Simulation summary

formula  symmetry  method  remark  calculated band gap [eV]  experiment
Nd8PoO3(AsO4)7F  P1  r2SCAN  4f levels left out  4.3  -
barium vanadium oxide (BaV2O6)  C222  HSE06  -  4.3  -
zincblende ZnSe  -  HSE06  -  2.5  band gap = 2.82 eV
sodium tantalum niobium telluride (Na2TaNbTe4)  Pmmn  HSE06  -  0.8  -
monoclinic Ag3VO4  -  HSE06  -  2.4  -
manganese ruthenium silicide (Mn2Ru3Si)  Immm  r2SCAN  -  0.0  -
AlGeTe  R-3m  HSE06  -  1.1  -
calcium beryllium vanadium oxide (Ca3BeV12O32)  Cm  HSE06  -  2.3  -